Calculations on Sb at the Se position in ordered CuAlSe1.5S0.5 (C2) with r2SCAN, against HSE06's band edges yield an acceptor level above the VBM of 1.33 eV and an energy separation between the deepest defect level and the nearest band edge of 1.13 eV.
Calculations on the (11-21) surface of NbMnSi (P-62m) with r²SCAN yield a ΔE_ads of undissociated H2 at the r²SCAN level of -0.62 eV.
Calculations on Ag2ZnGeTe3S (Cm) with HSE06+D3 yield a net magnetic moment μ of 0.00 μB/atom.
Calculations on the (101) surface of gamma-CsPbI3 (Pnma) with HSE06, as a correction to r2SCAN yield an electron affinity (EA) from the HSE06 hybrid functional of 3.08 eV and a HSE06 ionization potential of the most stable surface of 6.32 eV. Experiment gives CsPbI3 (orthorhombic perovskite, Pnma) an ionisation energy of 6.25 eV (film, UPS with fitted band onset).
With r2SCAN+rVV10, we obtain for Bi7RhSb24Se48 (Cm) a modulus of rigidity of 10 GPa and a Young's modulus (Y) of 26 GPa.
Calculations on a (102)-oriented KGaTe2 surface (I-42d) with r²SCAN yield a surface energy per unit area of 0.27 J/m².
Calculations on NaPrO2 (I41/amd) with HSE (remark: 4f levels left out) yield a calculated VBM–CBM gap of 4.76 eV.
Calculations on Sr2Cd3Ga (Cm) with r²SCAN yield a modulus of rigidity of 22 GPa and a Young's modulus (Y) of 55 GPa.
Calculations on a (100)-oriented Y3Ge2 surface (P4/mbm) with r²SCAN yield a surface energy per unit area of 1.17 J/m².
Calculations on a (001)-oriented Fe3CrV4O16 surface (C2) with r2SCAN+U yield a surface energy per unit area of 0.72 J/m².
With r²SCAN, we obtain for Ti3Fe5P4 (Pm) a net magnetic moment μ of 0.00 μB/atom.
With r2SCAN+U, we obtain for Ni8AlB15O32 (P1) a modulus of rigidity of 117 GPa and a Young's modulus (Y) of 295 GPa.